{"compound": "HfTaC2", "space_group": "R-3m", "method": "SevenNet-0 (machine-learned potential)", "volume [Å^3/atom]": 11.8}
{"compound": "PdSeS(010) surface", "space_group": "P21/c", "system": "11.4 Å thick film", "method": "SCAN", "remark": "doubtful: it includes the strain energy of another functional's geometry", "E_surf [J/m²]": 0.66}
{"compound": "ordered KBr0.5Cl0.5", "space_group": "P4/mmm", "method": "GW (G0W0 from PBE)", "calculated energy gap [eV]": 7.02}
{"compound": "SbAsI6", "space_group": "R3", "system": "nanosheet, 1 monolayer", "method": "r2SCAN+rVV10", "remark": "doubtful: it includes the strain energy of another functional's geometry", "formation energy per atom [eV atom⁻¹]": -0.50}
{"compound": "PdSn(100) surface", "space_group": "Pnma", "system": "12.2 Å thick film", "method": "r2SCAN", "mean distance to the closest neighbouring atom [Å]": 2.676, "geometric slab thickness excluding atomic radii [Å]": 11.47, "shortest nearest-neighbor distance [Å]": 2.628}
{"compound": "TiSiC2", "space_group": "P3m1", "system": "P substituting for C (site 2 of 6), 1 in 24", "method": "HSE06+D3(BJ)", "calculated largest energy gap near the Fermi level [eV]": 0.851, "calculated energy of the lowest unoccupied state relative to the highest occupied state [eV]": 0.719, "total spin magnetic moment of the cell [μ_B]": 1, "largest atomic spin magnetic moment [μ_B]": 0.125}
{"compound": "SnSi3", "space_group": "Fmm2", "method": "r2SCAN", "calculated energy gap [eV]": 0.29}
{"compound": "ordered Ga0.2Al0.8As0.8Sb0.2", "space_group": "R3m", "method": "PBEsol", "a [Å]": 4.076, "unit-cell edge length c [Å]": 49.92}
{"compound": "ordered AlSb0.75As0.25", "space_group": "P-43m", "method": "rSCAN", "hole effective mass (harmonic mean over directions) [m0]": 0.203, "maximum zone-centre phonon frequency ω_max of the modelled cell [1/cm]": 357.4, "ΔE_mix vs. F-43m AlAs and F-43m AlSb [meV atom⁻¹]": 27.55}
{"compound": "TiNbN2", "space_group": "P3m1", "system": "(11-20) surface, 8.0 Å film", "method": "PBEsol", "density of states within about 0.2 eV of the Fermi energy [states/eV per atom]": 0.615}
{"compound": "antiperovskite Ca3GeN", "method": "r2SCAN", "density of states within about 0.4 eV of the Fermi energy [states/eV per atom]": 0.644, "Hill shear modulus [GPa]": 41.28, "Hill-averaged Young's modulus [GPa]": 101.0, "C11 [GPa]": 108.0, "C12 [GPa]": 37.41, "C44 [GPa]": 45.86}
{"compound": "ordered Mg0.25Zn0.75O", "space_group": "Pm", "system": "N replacing O (NO) (site 4 of 4), 25% N-doped", "measured": "Mg0.25Zn0.75O (alloy, P63mc): band gap 3.83 eV (film, optical absorption)", "method": "r2SCAN", "remark": "doubtful: the moment doesn't fit the electron count, so bands are partly filled on this k-mesh", "calculated largest energy gap near the Fermi level [eV]": 0.791, "calculated energy of the lowest unoccupied state relative to the highest occupied state [eV]": 0.000}
{"compound": "MoHfS4", "space_group": "P-6m2", "system": "Bi replacing S (BiS) (next to 3 Mo), 25% Bi-doped", "method": "PBE+D3(BJ)", "a [Å]": 3.398, "unit-cell edge length c [Å]": 12.49, "average bond length at the dopant site (3 nearest neighbors) [Å]": 2.986, "relative change in volume per atom [%]": 8.514}
{"compound": "AlScInN3", "space_group": "P3m1", "system": "neutral vacant Al site (VAl), simulation box of 24 atoms", "method": "AM05", "remark": "doubtful: the moment doesn't fit the electron count, so bands are partly filled on this k-mesh", "total spin magnetic moment of the cell [μ_B]": 1.279, "largest atomic spin magnetic moment [μ_B]": 0.338}
{"compound": "PtNiGe2", "space_group": "Pmn21", "system": "(100) surface, 3.6 Å film", "method": "WC", "density of states within about 0.4 eV of the Fermi energy [states/eV per atom]": 0.508}
{"compound": "HfCoNiSi2", "space_group": "I-4m2", "method": "PBE", "C13 [GPa]": 140.5, "C33 [GPa]": 300.5, "C44 [GPa]": 100.5, "largest atomic spin magnetic moment [μ_B]": 0.516}